{"compound": "PbO", "space_group": "Cmcm", "method": "HSE06+D3", "net magnetization [μ_B/atom]": 0.00}
{"compound": "Th2Fe2Cl", "space_group": "P63/mmc", "system": "(0001) surface", "method": "r²SCAN", "γ_surf [J/m2]": 0.29}
{"compound": "Sn2TeSe", "space_group": "#26", "method": "r²SCAN", "heat of formation [eV atom⁻¹]": -0.35}
{"compound": "Sr2ZnGe2O7", "space_group": "#113", "method": "r²SCAN", "net magnetization [μ_B/atom]": 0.00}
{"compound": "Bi8Sc7Ir(BO3)16", "space_group": "#148", "method": "r²SCAN", "net magnetization [μ_B/atom]": 0.00}
{"compound": "ScNi3Al2", "space_group": "P-3m1", "method": "r²SCAN", "net magnetization [μ_B/atom]": 0.00}
{"compound": "CuSi2N3", "space_group": "Cmc21", "method": "r²SCAN", "bulk modulus B0 [GPa]": 141}
{"compound": "Co3NiSi10", "space_group": "#164", "method": "r²SCAN", "net magnetization [μ_B/atom]": 0.00}
{"compound": "PdBi", "space_group": "#194", "method": "r²SCAN", "crystal density [g/cm^3]": 11.57, "energy relative to competing phases [meV per atom]": -47, "cohesive energy [eV atom⁻¹]": 3.49, "density of states at the Fermi level [per eV per atom]": 0.42, "measured": "density = 11.88 g/cm³ (sobolevskite, X-ray density)"}
{"compound": "Zr16Au17In15", "space_group": "#42", "method": "r²SCAN", "crystal density [g/cm^3]": 9.96, "energy relative to competing phases [meV per atom]": 98, "cohesive energy [eV atom⁻¹]": 4.38, "density of states at the Fermi level [per eV per atom]": 0.27}
{"compound": "Lu14Si14O47", "space_group": "#8", "method": "r²SCAN", "net magnetization [μ_B/atom]": 0.00}
{"compound": "Ba2NiGe2", "space_group": "#12", "method": "r²SCAN", "calculated bandgap energy [eV]": 0.00}
{"compound": "SnTaS3", "space_group": "#2", "method": "r2SCAN+rVV10", "bulk modulus B0 [GPa]": 40}
{"compound": "AlNbO3", "space_group": "Cm", "method": "HSE06", "calculated bandgap energy [eV]": 2.32}
{"compound": "CaSF", "space_group": "#64", "method": "r²SCAN", "heat of formation [eV atom⁻¹]": -2.90}
{"compound": "Li5Mg2Cd2ZnTe5Br5", "space_group": "#25", "method": "r²SCAN", "mean atomic volume [A^3/atom]": 29.7}
{"compound": "LiAl5Sb4Te2", "space_group": "#5", "method": "derived from HSE06, and from the study of doping limits (r2SCAN+rVV10, against HSE06's band edges)", "doping-limit window width [eV]": 0.59}
{"compound": "Cs2LuYSi2S8", "space_group": "#1", "method": "PBEsol, at the ground state's structure", "estimated EC − E_5d(Ce³⁺) [eV]": 0.65}
{"compound": "rhombohedral Ir3Te8(10-11) surface", "method": "RPBE", "energy of carbon adsorption with the revised Perdew–Burke–Ernzerhof (RPBE) functional [eV]": 3.80}
{"compound": "cubic perovskite cesium magnesium chloride", "space_group": "#221", "method": "G0W0@r2SCAN", "calculated G0W0 band gap [eV]": 7.55, "measured": "CsMgCl3 (P63/mmc): band gap = 8.5 eV"}
{"compound": "RhIrB2", "space_group": "#12", "method": "r²SCAN", "net magnetization [μ_B/atom]": 0.00}
{"compound": "Sr2SeF2", "space_group": "#164", "method": "HSE06", "calculated bandgap energy [eV]": 3.85}
{"compound": "CeAg2O3", "space_group": "#12", "method": "r²SCAN", "bulk modulus B0 [GPa]": 90}
{"compound": "CrV2O5", "space_group": "Cmcm", "method": "r²SCAN", "elastic shear modulus [GPa]": 89, "modulus of elasticity in tension [GPa]": 233}